Computed values

HSE06 gives SnLaSbO6 [P312, no. 149] a calculated band gap of 5.1 eV.

HSE06 gives CsZnSb [P6<sub>3</sub>/mmc, hexagonal] a calculated band gap of 1.1 eV.

HSE06 predicts that CsLiMoO4 [I-4] has a calculated band gap of 6.0 eV. As measured, CsLiMoO4 (F-43m) has an optical gap of 4.2 eV (single crystal, optical absorption edge).

r2SCAN predicts that Cs<sub>2</sub>ZnSnSe<sub>4</sub> [I-42m, tetragonal] has a calculated band gap of 2.1 eV.

DD-r2SCANH with spin-orbit coupling predicts that CdZn(SCN)<sub>4</sub> [I-4, tetragonal] has a calculated band gap of 6.1 eV.

HSE06 gives CsBr<sub>4</sub>Cl [P2<sub>1</sub>/m, monoclinic] a calculated band gap of 3.2 eV.

HSE06 predicts that B<sub>2</sub>As<sub>4</sub>O<sub>9</sub> [P6<sub>3</sub>, hexagonal] has a calculated band gap of 4.7 eV.

r2SCAN predicts that ScRh<sub>6</sub>Ir [Fm-3m, cubic] has a calculated band gap of 0.0 eV.

DD-r2SCANH with spin-orbit coupling predicts that KI<sub>2</sub>O<sub>5</sub>F [P2<sub>1</sub>, monoclinic] has a calculated band gap of 5.8 eV.

r2SCAN+rVV10 predicts that Ba2CuSbI2 [R3m] has a calculated band gap of 1.0 eV.

HSE06 gives TiSnO<sub>3</sub> [P-31m, trigonal] a calculated band gap of 2.9 eV. Experiment gives TiSnO3 (R-3) a band gap of 1.82 eV (powder, diffuse reflectance).

HSE06 predicts that K<sub>2</sub>PdF<sub>6</sub> [P-3m1, trigonal] has a calculated band gap of 4.4 eV.

HSE06 predicts that AgSnCl<sub>3</sub> [R3c, rhombohedral] has a calculated band gap of 4.2 eV.

HSE06 gives Na2SnI4 [Cmcm] a calculated band gap of 2.0 eV.

HSE06 predicts that ordered GaSe<sub>0.25</sub>S<sub>0.75</sub> [P3m1, trigonal] has a calculated band gap of 2.2 eV.

HSE06 predicts that MgGaF<sub>3</sub> [Pm-3m, cubic] has a calculated band gap of 4.9 eV.